Computed values

Crystal, Space group, measured, Functional, Formation energy from the elements [eV/atom]
AlNi2P, P2_1/c, -, PBEsol, -0.62
Ga2Mg4Pr, Cmmm, -, r2SCAN, -0.35
ilmenite-type MgGeO3, R-3, MgGeO3 (phase not stated): formation enthalpy -2.5046 eV/atom (298 K), r2SCAN+U, -2.43
In5SnSb3Te, P1, -, r2SCAN+rVV10, -0.20
Ca2LaO6Ru, Pc, -, r2SCAN, -2.73
PdSiTa, Pnma, -, r2SCAN, -0.62
Ca4CdIn3, I4/mmm, -, r2SCAN, -0.54
Zn2SnS4, I-4, -, HSE06, -0.70
CNTi4, Imma, -, r2SCAN, -1.07
MoNbS4, Pm, -, optB86b-vdW, -1.04
Li4Sm3Ge4, Immm, -, r2SCAN, -0.76
aluminium monoselenide (AlSe), P6_3/mmc, -, r2SCAN+rVV10, -0.82
CuMg2InSe4, Pmn21, -, r2SCAN+rVV10, -0.97
Y2Fe2Co15, R-3m, -, r2SCAN, -0.09
hexagonal Sb2Te, P-3m1, -, r2SCAN+rVV10, -0.07
Al2S6Zn3, R3, -, HSE06, -1.07
Mo4Nb3Ti2, P-3m1, -, vdW-DF-cx, -0.10
Ba2Lu2O5, Ima2, -, r2SCAN, -3.37
Be2Pd, Fddd, -, r2SCAN, -0.41
GaGe5NiY2, Amm2, -, r2SCAN, -0.55
strontium zinc tantalate (Sr3ZnTa2O9), P-3m1, -, r2SCAN, -3.10
Ga3Nb5, I4/mcm, "formation enthalpy -212 kJ/mol (give or take 0.018, by direct synthesis calorimetry)", PBEsol, -0.37
AlDy3S6, Cmc2_1, -, HSE06+D3, -2.14
AgScSe2, P-3m1, -, r2SCAN, -1.28